First-principles data

Within HISS+SOC, orthorhombic Ta4IrCu3 in #47 (+2.25% uniaxial strain along [010]) is found to have a density of states N(E) averaged over approximately E_F ± 0.2 eV of 0.602 states/eV per atom, a strain-induced change in total energy of 2.050 meV per atom and a uniaxial stress (tension positive) of 1.783 GPa. cubic gallium in #205 was studied in DFT (LDA) (remark: doubtful), where its density of states N(E) averaged over approximately E_F ± 0.2 eV equals 0.351 states/eV per atom. orthorhombic Eu2BiSb2 in #71 was studied in DFT (r2SCAN), where its density of states N(E) averaged over approximately E_F ± 0.2 eV equals 1.346 states/eV per atom, its spin polarisation near the Fermi level equals 77.58 % and its highest spin magnetic moment among all atomic sites equals 6.472 Bohr magnetons. hexagonal Sr2Zn3Al in #187 (-1% biaxial strain in the (11-20) plane) was studied in DFT (r2SCAN), where its density of states N(E) averaged over approximately E_F ± 0.2 eV equals 0.605 states/eV per atom. Within DFT (PBEsol), monoclinic Cr2Nb2C3 in #12 is found to have a density of states N(E) averaged over approximately E_F ± 0.2 eV of 0.519 states/eV per atom. Within MS-B86bl, tetragonal Pd5Ag2Se in #107 is found to have a density of states N(E) averaged over approximately E_F ± 0.2 eV of 0.450 states/eV per atom. Within TM, trigonal Ca2PdAu3In2 in #156 (+2% biaxial strain in the (0001) plane) is found to have a density of states N(E) averaged over approximately E_F ± 0.2 eV of 0.481 states/eV per atom. tetragonal CoIn3Ni4 in #123 was studied in DFT (PBEsol), where its density of states N(E) averaged over approximately E_F ± 0.2 eV equals 0.786 states/eV per atom, its spin polarisation near the Fermi level equals -41.90 % and its highest spin magnetic moment among all atomic sites equals 1.625 Bohr magnetons. Within LDA+SOC, rhombohedral Rh4PtSi2 in #166 is found to have a density of states N(E) averaged over approximately E_F ± 0.2 eV of 0.664 states/eV per atom. tetragonal WCo4Al3 in #139 was studied in WC, where its density of states N(E) averaged over approximately E_F ± 0.2 eV equals 0.456 states/eV per atom, its spin polarisation near the Fermi level equals 30.25 % and its highest spin magnetic moment among all atomic sites equals 0.758 Bohr magnetons. Within DFT (r2SCAN), UPdZn4 in F-43m is found to have a density of states N(E) averaged over approximately E_F ± 0.2 eV of 1.030 states/eV per atom, a spin polarisation near the Fermi level of 60.61 % and a highest spin magnetic moment among all atomic sites of 2.781 Bohr magnetons. Within r2SCAN-L, 1T-manganese ditelluride is found to have a density of states N(E) averaged over approximately E_F ± 0.2 eV of 0.425 states/eV per atom, a mean Fermi speed of 5.423 10⁵ m/s, a spin polarisation near the Fermi level of 62.21 % and a highest spin magnetic moment among all atomic sites of 3.331 Bohr magnetons. In the lab, MnTe2 (Pa-3) shows an ordered moment of 4.28 μB (for Mn, at 4 K).